Computed values

crystal & space group & system & measured & theory & remark & result \\
\hline
Cs$_2$MnF$_6$ (cesium hexafluoromanganate(IV)) & P$\bar{3}$m1 & - & - & r²SCAN & - & calculated bandgap energy 3.5 eV \\
Fe$_4$SnC$_2$Se & P$\bar{6}$m2 & - & - & WC & doubtful: it includes the strain energy of another functional's geometry & formation enthalpy 0.1 eV atom⁻¹ \\
Mo$_5$Fe & C2/m & - & - & MACE-MPA-0 (machine-learned potential) & - & formation enthalpy 0.1 eV atom⁻¹ \\
L11 PtCu & R-3m & -1.5% uniaxial strain along [11-20] & - & MACE-MPA-0 (machine-learned potential) & - & atomic volume 14 Å^3/atom \\
CdIrSn$_2$ & Cmcm & - & - & HSE & - & mean density of states in a window of roughly ±0.2 eV centred on E$_F$ 0.266 states/eV per atom \\
Fe4Ni5 & I4/m & at 15 GPa & - & GGA-PBEsol & - & net spin moment 1.4 μB per atom \\
BaAl$_2$NbO$_6$ & I$\bar{4}$2m & at p = 4 GPa & - & r²SCAN & - & lattice parameter along the a axis 5.201 Å; lattice constant c 7.660 Å; ρ 6.093 g/cm³; mean distance to the closest neighbouring atom 2.006 Å; minimum first-shell coordination distance d$_{min}$ of O 1.915 Å; longest O–neighbour distance in the first coordination sphere 2.087 Å \\
Cs2AgBiBr6 & Fm-3m & - & a = 11.278 Å (cubic double perovskite, 300 K, neutron powder diffraction) & GGA-PBEsol & - & lattice parameter along the a axis 11.19 Å; ρ 5.038 g/cm³; mean distance to the closest neighbouring atom 3.002 Å; minimum first-shell coordination distance d$_{min}$ of Br 2.753 Å; longest Br–neighbour distance in the first coordination sphere 2.841 Å \\
InAl$_6$P$_7$ & R3m & - & - & GGA-PBEsol & - & atomic volume 21 Å^3/atom \\
Ca$_8$Te$_3$SeF$_8$ & C2/m & at the lattice parameters of Ca$_8$Te$_3$SeH$_8$ & - & HSE & - & calculated bandgap energy 2.6 eV \\
Lu$_2$InSi$_2$ & Immm & - & - & PET-OMat-S (machine-learned potential) & - & atomic volume 21 Å^3/atom \\
Ge$_2$Si$_7$C & Imm2 & - & - & vdW-DF2 & doubtful: the gap is so narrow that the bands may be crossed or inverted & calculated bandgap energy 0.1 eV \\